Computed values

Calculations on PtMo3Hf2 in R-3m with PET-OMAD-S (machine-learned potential) yield a lowest zone-centre optic mode frequency (negative when imaginary) of 89.58 cm-1.

Calculations on TiCdSeO6 in P312 (fixed CdTiTeO6 cell) with B3LYP yield a lowest zone-centre optic mode frequency (negative when imaginary) of 74.36 cm-1.

With r²SCAN+D3(BJ), we obtain for Al2CaSe4 in I-4 a lowest zone-centre optic mode frequency (negative when imaginary) of 81.04 cm-1, an average electronic part of the relative permittivity of 5.191, a directionally averaged long-wavelength refractive index of 2.278 and a refractive index difference n_e − n_o of -0.085.

Calculations on TlLa2NaTe4 in P2/m with MACE-MPA-0 (machine-learned potential) yield a lowest zone-centre optic mode frequency (negative when imaginary) of 32.18 cm-1.

With HSE06 hybrid DFT, we obtain for SnTi2PbSrO8 in Cm a lowest zone-centre optic mode frequency (negative when imaginary) of 68.27 cm-1.

With r2SCAN meta-GGA, we obtain for ordered Cs0.5Rb0.5PbI3 in Pmn2_1 a lowest zone-centre optic mode frequency (negative when imaginary) of 16.62 cm-1.

Calculations on K2AsF5 in I4mm with PET-MAD-S 1.6 (machine-learned potential) yield a lowest zone-centre optic mode frequency (negative when imaginary) of 74.47 cm-1.

With PET-OMAD-S+D3(BJ) (machine-learned potential), we obtain for Ba4SSe3 in Cmmm a lowest zone-centre optic mode frequency (negative when imaginary) of 48.41 cm-1.

With rev-vdW-DF2, we obtain for trigonal Se in P3121 (+1.5% biaxial strain in the (0001) plane) a lowest zone-centre optic mode frequency (negative when imaginary) of 118.7 cm-1, a Tr(κ_L)/3 at 300 K of 2.328 W m⁻¹ K⁻¹, a 300 K lattice thermal conductivity (LTC) transverse to the c axis of 1.295 W m⁻¹ K⁻¹, a phonon thermal conductivity along the c-axis at 300 K of 4.392 W m⁻¹ K⁻¹ and a directionally averaged lattice thermal conductivity at 300 K without isotope scattering of 2.370 W m⁻¹ K⁻¹. Experimentally, unstrained Se (P3221) has a thermal conductivity of 4.52 W/(m K) (along c, 300 K, recommended value from a compilation of measurements). Experimentally, unstrained Se (gray (trigonal), P3121) has a thermal conductivity of 1.31 W/(m K) (in the basal plane, 298 K). Experimentally, unstrained Se (hexagonal, P3121) has a thermal conductivity of 0.02 W/(cm K) (300 K).

With MACE-MPA-0+D3(BJ) (machine-learned potential), we obtain for ordered Mg0.2Hg0.2Zn0.6S0.6Te0.4 in Cm a lowest zone-centre optic mode frequency (negative when imaginary) of 31.05 cm-1.

Calculations on BeCs4Sb2 in R-3m with PET-OMat-S (machine-learned potential) yield a lowest zone-centre optic mode frequency (negative when imaginary) of 24.27 cm-1.

Calculations on VInO2 in R-3m with r2SCAN meta-GGA (remark: doubtful: the cells may be in different spin or electronic states, so their differences needn't come from the stated change) yield a lowest zone-centre optic mode frequency (negative when imaginary) of 62.20 cm-1.

With DFT (PBEsol), we obtain for B3Al3P2Sb4 in P3m1 a lowest zone-centre optic mode frequency (negative when imaginary) of -33.46 cm-1.

With SOGGA, we obtain for RuPbTeO6 in P312 a lowest zone-centre optic mode frequency (negative when imaginary) of 81.76 cm-1.

Calculations on Al6NP5 in Pmm2 with GFN1-xTB (tight binding) yield a lowest zone-centre optic mode frequency (negative when imaginary) of 82.79 cm-1.

Calculations on PbTiZn2O6 in R3 with WC yield a lowest zone-centre optic mode frequency (negative when imaginary) of 115.3 cm-1.